Simulation summary

formula & space group & system & functional & remark & highest phonon wavenumber at q = 0 (without LO–TO splitting) [cm⁻¹] & experiment \\
\hline
SrAgBi & No. 109 & at 1 GPa & r²SCAN & without LO-TO splitting & 153 & - \\
ZrPd₂Cu & No. 139 & - & MACE-MPA-0 (machine-learned potential) & without LO-TO splitting & 180 & - \\
Sr₂InO₃Cl & No. 129 & - & r²SCAN & without LO-TO splitting & 627 & - \\
In₂B₅Sb₇ & No. 160 & - & PBEsol & without LO-TO splitting & 614 & - \\
CsIrO2 & R-3m & - & PBEsol & without LO-TO splitting & 521 & - \\
YGa₃N₄ & No. 25 & - & GFN1-xTB (tight binding) & without LO-TO splitting & 604 & - \\
Sb₄AlNAs₄ & No. 82 & ε_[110] = +1%, uniaxial & LDA & without LO-TO splitting & 390 & - \\
wolframite-type indium niobate & - & - & PET-MAD-S 1.6 (machine-learned potential) & without LO-TO splitting & 778 & highest zone-centre phonon = 817 cm⁻¹ (powder, Raman spectroscopy) \\